Simulation summary

Task: estimate the MACE-MPA-0 (machine-learned potential) result for BaAu3Cu2 (P6/mmm) (on the lattice of BaPt3Cu2).
Answer: C44 45.27 GPa, VRH Poisson's ratio 0.350, longitudinal wave speed c_L in a polycrystal 3.770 km/s, transverse wave speed c_T in a polycrystalline solid 1.811 km/s and Debye temperature derived from elastic moduli 229.0 K

Q: What does PET-OMAD-S (machine-learned potential) give for Ba3SnTe3S (Cm)?
A: The average volume per atom is 36.9 Å³/atom.

Task: estimate the PBEsol result for NbMn2Ga (Fm-3m) (spins alternating (110) planes).
Answer: magnetization M 0.00 μ_B/atom

Task: estimate the HSE06+D3(BJ) result for TiVSn2S8 (P-3m1) (-1.2% biaxial strain in the (0001) plane).
Answer: maximum site-projected spin moment 1.175 Bohr magnetons

Task: estimate the PBEsol result for Cd2In3MnS8 (R-3m) (on the lattice of Mg2In3MnS8).
Answer: calculated VBM–CBM gap 0.00 eV

Q: What does PBEsol give for ordered Hf0.5Ti0.5O2 (Pmmn)?
A: The formation energy is -3.31 eV per atom.
In experiments on HfTiO4 (orthorhombic alpha-PbO2 type, disordered, Pbcn), the formation enthalpy is -2034 kJ/mol, or -3.513 eV/atom (powder, 298 K, oxide-melt solution calorimetry with tabulated oxide enthalpies).

Task: estimate the LDA result for HfZr2SiC4 (P3m1).
Answer: calculated lowest direct bandgap 1.173 eV

Task: estimate the LDA result for SrCrF6 (Fm-3m).
Answer: density of states within about 0.2 eV of the Fermi energy 0.970 states/eV per atom, spin polarization P close to the Fermi level 100 % and maximum site-projected spin moment 1.840 Bohr magnetons

Q: What does HSE06 give for TaVCo (P4/nbm) (remark: doubtful: it includes the strain energy of another functional's geometry)?
A: The formation energy is 0.09 eV per atom.

Q: What does LDA give for Rh5Co (P2/m) (spins 120° spiral)?
A: The magnetization M is 0.00 μ_B/atom.

Q: What does PBEsol give for ordered Ge0.5Sn0.5Ti2C2 (I-4)?
A: The formation energy is 0.17 eV per atom.

Task: estimate the PET-MAD-S 1.6 (machine-learned potential) result for SrPtZnAs2 (I-4m2).
Answer: B_0 58 GPa

Task: estimate the r²SCAN result for Nb2Mn (P-3m1).
Answer: average volume per atom 15.4 Å³/atom

Task: estimate the DD-r2SCANH result for C2F6Hg2O6Se2 (P-1) (at 1.5 GPa).
Answer: calculated VBM–CBM gap 5.82 eV

Task: estimate the rev-vdW-DF2 result for Ru3Ni (Pmm2) (+0.75% biaxial strain in the (001) plane).
Answer: average volume per atom 13.1 Å³/atom

Q: What does HSE06 give for Pd5Ag2Te (I4mm)?
A: The calculated VBM–CBM gap is 0.00 eV.